Computed values

- tetragonal In4AlPSb4 (I-4m2): PET-OMAD-S (machine-learned potential) (remark: without LO-TO splitting) highest optical phonon frequency at Γ 310 1/cm
- orthorhombic PdCuS2 (Pmna): r2SCAN electronic density of states near the Fermi level (within about 0.2 eV) 0.280 states/eV per atom
- LaO2 (I4/mmm), on the lattice of LaN2: HSE06 electronic density of states near the Fermi level (within about 0.2 eV) 0.197 states/eV per atom, average Fermi velocity 10.19 10⁵ m/s
- hexagonal TaInSe2 (P-6m2): HSE06 theoretical E_gap 0.00 eV
- trigonal B6PAs3Sb2 (P3m1): PET-OMat-S (machine-learned potential) incompressibility 118 GPa
- orthorhombic La3Y3Zn3AlIn2 (Imm2): PBEsol mean atomic volume 25.4 A^3/atom
- Au4CuSn3 (Pmm2): PET-MAD-S 1.6 (machine-learned potential) mean atomic volume 21.5 A^3/atom
- tetragonal Cs2KOI (P4/mmm): SevenNet-l3i5 (machine-learned potential) incompressibility 17 GPa
- orthorhombic barium disilicide, under uniaxial strain of -3% in the [010] direction, other dimensions fixed: r2SCAN (remark: doubtful) mean clamped-ion dielectric constant 10.69, directionally averaged long-wavelength refractive index 3.270
- tetragonal BaCuZn3 (I4mm): vdW-DF theoretical E_gap 0.00 eV
- rhombohedral CuInTe2 (copper indium telluride) (R3m): LAK electronic density of states near the Fermi level (within about 0.2 eV) 0.069 states/eV per atom
- monoclinic Sr4Sn2TeSe5 (C2/m), fixed Ca4Sn2TeSe5 cell: r2SCAN (remark: without LO-TO splitting) highest optical phonon frequency at Γ 200 1/cm
- monoclinic HfZrTiSe6 (Cm): rVV10 electronic density of states near the Fermi level (within about 0.4 eV) 0.255 states/eV per atom, highest zone-center phonon frequency of the computed cell 248.7 1/cm
- Mo (molybdenum), -3% [001] uniaxial strain: r2SCAN electronic density of states near the Fermi level (within about 0.2 eV) 0.585 states/eV per atom, average Fermi velocity 8.332 10⁵ m/s, ħω_p (directional average) 8.785 eV, ħω_p,ab 8.722 eV, Drude plasma frequency for light polarized along c 8.909 eV, directionally averaged resistivity–mean free path product 6.115 10⁻¹⁶ Ω m²; vs measured: Mo (Im-3m): product of resistivity and mean free path 6.2 10⁻¹⁶ Ω m² (film, 295 K, by Fuchs' model, Fuchs-Sondheimer fit of resistivity against thickness); unstrained Mo (Im-3m): plasma energy 5.78 eV (from infrared Drude fit, optical), plasma energy 7.46 eV (by Drude fit to optical constants)
- tetragonal Ta2Sn (I4/mmm): r2SCAN (remark: without LO-TO splitting) highest optical phonon frequency at Γ 197 1/cm
- rhombohedral In5Ga2P5As2 (R3m), pressurized to 3 GPa: HSE06 theoretical E_gap 1.05 eV
- InAl2PAs2 (Imm2), at 1 GPa: DSH theoretical E_gap 2.28 eV
- BaAuP (I41md): PBEsol density 8.228 g/cm^3, ⟨dNN⟩ 2.788 angstrom, lattice parameter along the a axis 4.424 angstrom, lattice parameter c 15.07 angstrom, average nearest-neighbor distance at the 3-coordinate Au site 2.533 angstrom
- Rb3InI4 (Cmmm): SOGGA11-X theoretical direct band gap 5.218 eV
- orthorhombic YCuAl2 (Cmcm): PBEsol ΔEf -0.47 eV per atom
- magnetite (iron(II,III) oxide) (Fd-3m), pressurized to 10 GPa: CHGNet 0.3.0 (machine-learned potential) (remark: without LO-TO splitting) highest optical phonon frequency at Γ 620 1/cm; vs measured: Fe3O4 (inverse spinel, Fd-3m) at ambient pressure: highest zone-centre phonon 668 cm⁻¹ (A1g Raman mode, Raman spectroscopy)
- trigonal InSiS3 (P-31m), under biaxial strain of +0.5% in the (0001) plane: rVV10 mean atomic volume 22.6 A^3/atom
- monoclinic MgZn3S2SeTe (Pm): PET-OMat-S (machine-learned potential) isotropic shear modulus μ (Hill approximation) 23.28 GPa, Young's modulus (Voigt–Reuss–Hill average) 60.90 GPa, highest zone-center phonon frequency of the computed cell 359.1 1/cm, enthalpy of mixing ΔH_mix from the Pm end members Zn4S2SeTe and Mg4S2SeTe 36.53 meV atom⁻¹, VRH Poisson's ratio 0.308, polycrystalline P-wave velocity 4.451 km s⁻¹
- Al6PAs5 (P-4m2): r2SCAN mean atomic volume 22.5 A^3/atom
- hexagonal LaPd3Au2 (P6/mmm): PET-OMat-S (machine-learned potential) incompressibility 119 GPa
- tetragonal Ag2ZnSiSe4 (I-4): LDA electron band mass 0.09 m0
- orthorhombic La4O4TeS (Cmmm): PBEsol reciprocal of the direction-averaged inverse hole effective mass 0.647 m0, isotropic shear modulus μ (Hill approximation) 30.08 GPa, Young's modulus (Voigt–Reuss–Hill average) 79.68 GPa, highest zone-center phonon frequency of the computed cell 535.6 1/cm, enthalpy of mixing ΔH_mix from the I4/mmm end members La2O2Te and La2O2S 20.14 meV atom⁻¹, VRH Poisson's ratio 0.324
- beta-tungsten diphosphide, under biaxial strain of -1% in the (100) plane: HSEsol+SOC mean atomic volume 14.1 A^3/atom; vs measured: unstrained WP2 (Cmc21): volume 14.64 Å³/atom (diffraction)
- rhombohedral Ca2LaTaO6 (R-3), under biaxial strain of -1.6% in the (0001) plane: r2SCAN ε⊥ (normal to the (0001) plane) 1.303 %
- tetragonal NiCu2In (P4/mmm): r2SCAN-L ΔEf -0.02 eV per atom
- triclinic Mg3Zn3S2Se2Te2 (P1): r2SCANh (remark: doubtful: it includes the strain energy of another functional's geometry) enthalpy of mixing ΔH_mix from the Cm end members Zn3SSeTe and Mg3SSeTe 30.95 meV atom⁻¹
- orthorhombic Ta2Ru3Al (Cmmm): PBEsol mean atomic volume 14.7 A^3/atom